DFT results

TaWSe₄ (No. 65); MACE-MPA-0 (machine-learned potential); E_form -0.34 eV/atom
Ga₃AlIn₂N₆ (No. 157); DFT-PBEsol; mh* (harmonic average over directions) 0.381 m₀
Ca₆GaN₅ (No. 193), constrained to the Sr₆GaN₅ lattice; PBEsol+D3; mh* (harmonic average over directions) 2.420 m₀
CoBr2 (P-3m1), on the lattice of FeBr2; DFT (LDA); net magnetic moment μ 1.00 Bohr magnetons per atom
Nb₂CSi (No. 166), under 5 GPa; DFT-PBE; cell volume per atom 13.9 Å³/atom
ScGa₃N₄ (No. 221), biaxially strained by +0.5% in the (110) plane; DFT-PBEsol; ΔE vs. the undeformed cell 0.662 meV atom⁻¹; mean biaxial stress (tension positive) 2.329 GPa
SnSb₂S₂Te₂, sheet, biaxially strained in plane by +1%; DFT-PBEsol; lowest zone-center optical phonon frequency (negative if imaginary) 32.65 cm-1
MgGeN₂ (No. 160), biaxially strained by +0.8% in the (0001) plane; DFT-PBEsol; ΔE vs. the undeformed cell 1.459 meV atom⁻¹; mean biaxial stress (tension positive) 2.564 GPa
GeSb₂S₄ (No. 119), under 1.5 GPa; SevenNet-l3i5 (machine-learned potential); cell volume per atom 23.2 Å³/atom
Ge₂TiO₆ (No. 139); MACE-MPA-0 (machine-learned potential); E_form -1.79 eV/atom
Ni₂GeO₄ (No. 227), magnetic ordering: ferromagnetic; PBE0; calculated bandgap 4.33 eV
WMoGe₂Si₂ (No. 8), +2.4% (010) biaxial strain, out-of-plane dimension fixed; DFT-r2SCAN; density of states within about 0.2 eV of the Fermi energy 0.134 states/eV per atom; ΔE vs. the undeformed cell 24.23 meV atom⁻¹; mean biaxial stress (tension positive) 10.81 GPa
Ti₂Ni (No. 227), under 6 GPa; DFT-PBE; calculated bandgap 0.00 eV
ZnPbPAs (No. 160), constrained to the ZnSnPAs lattice; DFT-PBE; average nearest-neighbor distance ⟨dNN⟩ 2.470 Å; average nearest-neighbor distance at the 4-coordinate Pb site 2.663 Å
brucite MgH₂O₂; DFT (LDA); incompressibility 73 GPa; vs measured: bulk modulus 40 GPa (brucite, 298 K)
zinc-blende BP (F-43m); DFT-PBEsol; E_form -0.44 eV/atom; vs measured: formation enthalpy -27.6 kcal/mol (cubic, 298 K)
14H-SiC (No. 156), biaxially strained by -1.6% in the (0001) plane; GFN1-xTB (tight binding); ΔE vs. the undeformed cell 9.136 meV atom⁻¹; mean biaxial stress (tension positive) -8.306 GPa
SiC₃ (No. 115), biaxially strained by +4.5% in the (001) plane; GFN1-xTB (tight binding); ΔE vs. the undeformed cell 50.65 meV atom⁻¹; mean biaxial stress (tension positive) 20.61 GPa
CdMg₂ZnS₃Se (No. 8), biaxially strained by -2.4% in the (001) plane; DFT-PBEsol; me* 0.19 m₀
Hf₃N₂ (No. 160), biaxially strained by +1.5% in the (0001) plane; DFT-PBE; cell length a 3.237 Å; lattice constant c 23.57 Å; theoretical density 13.13 g/cc; average nearest-neighbor distance ⟨dNN⟩ 2.258 Å; shortest Hf nearest-neighbour distance 2.238 Å; maximum first-shell bond length around hafnium 2.337 Å
KLaSiS₄ (No. 11), +2.4% (001) biaxial strain, out-of-plane dimension fixed; DFT-PBEsol; me* 1.46 m₀
Fe₇Pt₈Ni (No. 65), under 8 GPa; LDA (VWN); net magnetic moment μ 1.40 Bohr magnetons per atom
B₄SbAs₃ (No. 215); PET-MAD-S 1.6 (machine-learned potential); E_form 0.05 eV/atom
CaAl₂TiO₆ (No. 123); MACE-MPA-0 (machine-learned potential); cell volume per atom 9.8 Å³/atom
Tb10CoCd3 (P63/mmc); DFT-PBE; cell volume per atom 28.1 Å³/atom
galena (PbS) (Fm-3m), -0.75% uniaxial strain along [001]; DFT-PBE; ΔE vs. the undeformed cell 0.627 meV atom⁻¹; uniaxial stress (+ tensile, − compressive) -0.983 GPa
TiTaC₂ (No. 166), biaxially strained by +3% in the (0001) plane; DFT-PBE; calculated bandgap 0.00 eV
w-BN, uniaxial strain ε = -1.5% along [0001]; DFT-PBE; cell volume per atom 5.9 Å³/atom; vs measured: unstrained BN (F-43m): volume 5.91 Å³/atom (diffraction)
RbLi₄La (No. 191), uniaxial strain ε = -3% along [0001]; r2SCAN+rVV10; cell volume per atom 36.1 Å³/atom
GeSe, sheet, biaxially strained in plane by +3%; AM05 (remark: without LO-TO splitting); highest phonon wavenumber at q = 0 (without LO–TO splitting) 245 cm-1
InGa₂AlSb₄ (No. 25); DFT-r2SCAN; mh* (harmonic average over directions) 0.096 m₀
AlInSb₂ (No. 115), uniaxial strain ε = +1.5% along [001]; HSE06@PBE; calculated bandgap 1.26 eV